Calculated properties

We ran PET-OMat-S (machine-learned potential) on Al4 As2 P1 Sb1 (Cm) and found that its E_form is -0.40 eV atom⁻¹.
When Ba1 O6 Sr1 Ti1 Zr1 (Pmm2) is calculated with revPBE (remark: doubtful), the hole effective mass (harmonic mean over directions) is 1.335 m0.
We ran DFT-PBEsol on dititanium carbide (R-3m) and found that its E_form is -0.71 eV atom⁻¹.
We ran r2SCAN0 on a neutral vacant oxygen site (next to 3 Sn and 1 Zn) in Mg1 O6 Sn3 Zn2 (Pm) (simulation box of 24 atoms) (remark: doubtful) and found that its total spin magnetic moment of the cell is 0.500 μ_B and its maximum spin magnetic moment on a single atom is 0.101 μ_B.
When cubic perovskite caesium cadmium bromide is calculated with SCAN, the calculated electronic band gap is 1.33 eV. Measurements on CsCdBr3 (P63/mmc) find an optical gap of 4.1 eV (experimental value quoted from earlier work).
When Mn1 N2 V1 (R-3m) is calculated with SevenNet-l3i5 (machine-learned potential), the atomic volume is 8.8 Å3/atom.
When Sn substituting for Ga (site 2 of 2) in In5Ga3N8 (P-4) (1 in 6) is calculated with DFT-PBE, the length of lattice vector a is 4.902 Å, the lattice constant c is 9.710 Å, the ⟨d_NN⟩ (dopant site, 4-fold coordination) is 2.107 Å and the volume change per atom is 2.472 %.
When a nanosheet of 1T-hafnium diselenide (P-3m1) (number of layers: 4) is calculated with PBE+D3(BJ), the ionization energy is 5.44 eV.
We ran DFT (LDA) on a neutral vacant sulfur site (site 2 of 3) in ordered ZnS₀.₇₅Se₀.₂₅ (P3m1) (relative to the pure elements, supercell of 32 atoms) and found that its defect formation enthalpy ΔH_f is 4.57 eV.
We ran DFT-PBE on Ni5 Pt1 (Cmmm) and found that its net spin moment is 0.60 Bohr magnetons per atom.
When a neutral hydrogen interstitial in naquite (iron monosilicide) (simulation box of 32 atoms) is calculated with DFT-PBE, the total spin magnetic moment of the cell is 0.993 μ_B and the maximum spin magnetic moment on a single atom is 0.189 μ_B.
When Ge1 O6 Si2 (C222) is calculated with DFT-PBEsol, the average distance from Ge to its 4 nearest neighbors is 1.733 Å.